ZnHf2Ge2As2 (P-4m2, tetragonal) was studied in r2SCAN (remark: with spin-orbit coupling), where its energy above the convex hull of competing phases equals 41 meV per atom.
Within r2SCAN, PtLi2Si3 (P6_3/mmc, hexagonal) is found to have a total magnetic moment per atom of 0.0 μ_B/atom.
Dy2MgTiO6 (Pm) was studied in r2SCAN, static, by perturbation theory, where its powder average of the second-order non-linear coefficient d at zero frequency equals 3.58 pm/V and its maximum static SHG coefficient for parallel polarizations equals 5.69 pm/V.
MgAg2SiSe4 (I-4, tetragonal) was studied in r2SCAN, where its calculated energy band gap equals 1.6 eV.
Sn2GaGe2 (I4_1/amd, tetragonal) was studied in r2SCAN+rVV10, where its V/N equals 27 A^3/atom.
Within the Boltzmann equation for a metal (r2SCAN, scaled by Ziman's formula, with PBEsol's spin-orbit correction), La3ThP4 (Pm-3m) (spin-orbit: if heavy) is found to have a phonon-limited resistivity at 77 K from the Ziman formula (r2SCAN, including any spin-orbit correction) of 3.32 μΩ-cm.
Within r2SCAN, V2CoB3 (Cmcm) is found to have a maximum on-site magnetic moment of 0.92 μ_B, a spontaneous magnetization of 0.00 T, an unsigned degree of spin polarisation at EF of 0.00 % and a ferromagnetic stabilization energy relative to the lowest competing magnetic order of -23 meV per magnetic atom.
Cu2Hg3Ga2S2Cl6 (P-1) was studied in HSEsol, where its calculated energy band gap equals 2.6 eV.
Within r2SCAN, Be9Ag2S10 (P-4m2, tetragonal) is found to have an E_form of -1.0 eV atom⁻¹.
Within r2SCAN, the Ga2AuLi (111) surface (Fm-3m, cubic) is found to have a work function Φ of 3.6 eV.
Experiment gives WS2 (P63/mmc) a volume of 17.68 Å³/atom (diffraction). tungstenite (WS2) (P6_3/mmc, hexagonal) was studied in optB86b-vdW, where its V/N equals 18 A^3/atom.
BaCaLa2O2F6 (R3m) was studied in r2SCAN, where its mass per unit volume equals 5.13 g/cc, its energy above the convex hull of competing phases equals 32 meV per atom and its cohesive energy equals 6.07 eV atom⁻¹.
Sr2CuBi (Fm-3m) (temperature: 300, bands: hse06, carriers: electrons, doping: 19) was studied in AMSET without the carriers' screening of phonons (r2SCAN's bands fitted to HSE06's, with spin-orbit coupling), where its electron mobility at 300 K (AMSET) equals 909 cm2/V·s, its second-best-axis μn at 300 K computed with AMSET equals 909 cm2/V·s, its polar optical phonon (POP) fraction of intrinsic electron scattering at 300 K equals 86 %, its polar optical phonon scattering rate of electrons in the pure crystal at 300 K equals 10.3 per ps, its μe (n = 10¹⁹ cm⁻³, 300 K, AMSET) equals 664 cm2/V·s and its electrical conductivity σ calculated with AMSET for 10¹⁹ cm⁻³ electron doping at 300 K equals 1065 S/cm.
1T-SiTe2 was studied in Eliashberg theory (on r2SCAN's linear response, with PBEsol's spin-orbit correction), where its intrinsic coherence length ξ0 (r²SCAN, SOC-corrected where applicable) equals 91 nm, its electron–phonon coupling constant times mean square phonon energy (r2SCAN, including any spin–orbit correction) equals 220 meV² and its logarithmically averaged phonon energy ħω_log equals 10.3 meV.
Within r2SCAN's bands fitted to HSE06's (with spin-orbit coupling), Ga2AuLiTe4 (I-42m, tetragonal) (temperature: 600, bands: hse06, carriers: electrons, doping: 19) is found to have a HSE06 band gap of the underlying bands, including spin–orbit coupling of 0.73 eV.
Within r2SCAN, Ca3KN12 (P6/mmm, hexagonal) is found to have an E_form of -0.4 eV atom⁻¹.
the Al4CuSb3Te2 (001) surface (I-4m2, tetragonal) was studied in r2SCAN (remark: may be polar), where its E_surf equals 0.9 J/m2.
Within r2SCAN+D4, AlSiS (R-3m, rhombohedral) (orbitals: Al S Si) is found to have a Si p contribution to the monolayer conduction band minimum of 6 %.
Within r2SCAN+rVV10, YS2 (P2_1/c, monoclinic) is found to have an E_form of -2.0 eV atom⁻¹.
VOF4 (P21/m) was studied in r2SCAN, where its E_form equals -2.6 eV atom⁻¹.
Within r2SCAN, Tl2Sb2O9P2 (C2/c, monoclinic) is found to have a total magnetic moment per atom of 0.0 μ_B/atom.
Within r2SCAN, BeHf3BN2 (R3m, rhombohedral) is found to have a total magnetic moment per atom of 0.0 μ_B/atom.
GeSe (Cmcm, orthorhombic) was studied in rev-vdW-DF2, where its calculated band gap of the free-standing monolayer equals 0.83 eV.
Within ensemble Monte Carlo (on r2SCAN's valleys corrected by HSE06), NaYCd2Te2Se2 (P-3m1) (bands: hse06, direction: fastest, kelvin: 300, field: 100, length: 50) is found to have a peak electron drift velocity of 0.63 10⁷ cm/s, a field required for 90% of maximum electron velocity of 110 kV/cm, a drift velocity of electrons in an electric field of 100 kV/cm of 0.52 10⁷ cm/s, an electron ⟨E⟩ at 100 kV/cm of 0.080 eV, an average electron velocity over the first 50 nm at 100 kV/cm of 0.51 10⁷ cm/s and a longitudinal electron mobility (∥ E, Monte Carlo) of 63 cm2/V·s.